{"formula": "brizziite (sodium antimonate)", "xc": "DFT-r2SCAN", "remark": "doubtful", "directionally averaged hole effective mass (harmonic mean) [m₀]": 4.293}
{"formula": "trigonal CaZnO₂", "sg": "P3m1, no. 156", "case": "oxygen-site chlorine (ClO) (site 6 of 6), 4.17% Cl doping", "xc": "DFT-PBEsol", "lattice constant a [Å]": 3.529, "lattice parameter c [Å]": 16.41, "mean distance between the dopant and its 4 nearest neighbours [Å]": 2.417, "atomic volume change ΔΩ/Ω0 [%]": 2.520}
{"formula": "TaSi2", "sg": "I4/mmm", "case": "(001) surface, 8.2 Å film", "xc": "RPBE", "calculated energy band gap [eV]": 0.00, "measured": "bulk TaSi2 (P6422): band gap 0 eV (a metal, no gap)"}
{"formula": "tetragonal ruthenium dioxide (RuO₂)", "sg": "I4₁/amd, no. 141", "xc": "WC", "electronic density of states near the Fermi level (within about 0.4 eV) [states/eV per atom]": 0.669}
{"formula": "rhombohedral ordered Sn₀.₂₅Ge₀.₇₅I₂", "sg": "R3̄m, no. 166", "xc": "rVV10", "formation energy per atom [eV atom⁻¹]": -0.75}
{"formula": "cubic Li₃Cd", "sg": "Fm3̄m, no. 225", "case": "(110) surface, film thickness 9.3 Å", "xc": "DFT-PBEsol", "electronic density of states near the Fermi level (within about 0.2 eV) [states/eV per atom]": 0.557}
{"formula": "monoclinic In₄AlP₂As₃", "sg": "Cm, no. 8", "xc": "PBE0", "calculated energy band gap [eV]": 1.75}
{"formula": "trigonal Rb₂LiFeF₆", "sg": "P3̄m1, no. 164", "case": "(112̄0) surface, film thickness 6.1 Å", "xc": "DFT-PBE", "average nearest-neighbour interatomic distance [Å]": 2.085, "film thickness (nucleus to nucleus) [Å]": 5.237, "shortest nearest-neighbor distance [Å]": 1.852}
{"formula": "bcc iron", "sg": "Im3̄m, no. 229", "case": "(110) surface, film thickness 5.9 Å", "xc": "DFT-r2SCAN", "surface energy [J/m2]": 2.52, "measured": "Fe (bcc, Im-3m): mean surface energy 2.1 J/m²"}
{"formula": "trigonal ordered MoS₁.₂₅Se₀.₇₅", "sg": "P3m1, no. 156", "case": "sulfur-site arsenic (AsS) (site 3 of 5), 5% As doping", "xc": "PBE+D3(BJ)", "calculated energy gap between occupied and unoccupied states [eV]": 0.000}
{"formula": "hexagonal germanium dioxide", "case": "(0001) surface, film thickness 9.5 Å", "xc": "DFT (LDA)", "electron affinity [eV]": 5.07}
{"formula": "trigonal MgCdZnO₃", "sg": "P3m1, no. 156", "xc": "DFT-PBE", "remark": "without LO-TO splitting", "highest Γ-point phonon frequency [cm-1]": 507}
{"formula": "orthorhombic ordered Ge₀.₅Si₀.₅O₂", "sg": "Cmmm, no. 65", "case": "(010) surface, film thickness 15.3 Å", "xc": "DFT-PBE", "calculated smallest valence-to-conduction band gap at the same k-point [eV]": 1.968}
{"formula": "InAuPdSn", "sg": "P3m1", "case": "(11-20) surface, 6.3 Å film", "xc": "DFT-PBE", "remark": "doubtful: it includes the strain energy of another functional's geometry", "surface energy [J/m2]": 0.72}
{"formula": "trigonal Al₂NP", "sg": "P3m1, no. 156", "case": "neutral missing nitrogen atom (VN), 36-site supercell, all Δμ = 0 relative to the elemental phases", "xc": "PET-OMat-S (machine-learned potential)", "defect formation enthalpy ΔHf [eV]": 3.31}
{"formula": "monoclinic TiMoN₂O₂", "sg": "C2/m, no. 12", "case": "(001) surface, film thickness 18.9 Å", "xc": "DFT-PBEsol", "average nearest-neighbour interatomic distance [Å]": 1.843, "film thickness (nucleus to nucleus) [Å]": 17.23, "shortest nearest-neighbor distance [Å]": 1.726}
{"formula": "InGaSe2", "sg": "R3m", "xc": "PET-OMat-S (machine-learned potential)", "remark": "doubtful: it includes the strain energy of another functional's geometry", "formation energy per atom [eV atom⁻¹]": -0.52}
{"formula": "magnesium oxide (MgO)", "case": "neutral missing oxygen atom (VO), 32-atom cell, O-rich growth conditions", "xc": "AM05", "remark": "doubtful: it includes the strain energy of another functional's geometry", "defect formation enthalpy ΔHf [eV]": 6.98}
{"formula": "orthorhombic Ni₂InBi", "sg": "Pmn2₁, no. 31", "case": "(100) surface, film thickness 8.1 Å", "xc": "DFT-PBEsol", "average nearest-neighbour interatomic distance [Å]": 2.555, "film thickness (nucleus to nucleus) [Å]": 6.360, "shortest nearest-neighbor distance [Å]": 2.509}
{"formula": "orthorhombic Cu₂NiSn", "sg": "Pmn2₁, no. 31", "case": "(100) surface, film thickness 4.3 Å", "xc": "DFT-PBE", "work function φ [eV]": 4.43}
{"formula": "SnGeSeTe", "sg": "R3m", "case": "(11-20) surface, 19.1 Å film", "xc": "DFT-HSE06", "calculated energy band gap [eV]": 0.81}
{"formula": "C15 CaAl₂", "sg": "Fd3̄m, no. 227", "case": "neutral missing aluminum atom (VAl), 24-site supercell", "xc": "DFT-PBEsol", "electronic density of states near the Fermi level (within about 0.4 eV) [states/eV per atom]": 0.501}
{"formula": "monoclinic CaMgH₄", "sg": "P2₁/m, no. 11", "case": "(100) surface, film thickness 5.8 Å", "xc": "PBE+D4", "ionization potential [eV]": 5.69}
{"formula": "InSb3Se3Te3", "sg": "Cm", "xc": "DFT (LDA)", "remark": "doubtful: it includes the strain energy of another functional's geometry", "formation energy per atom [eV atom⁻¹]": -0.20}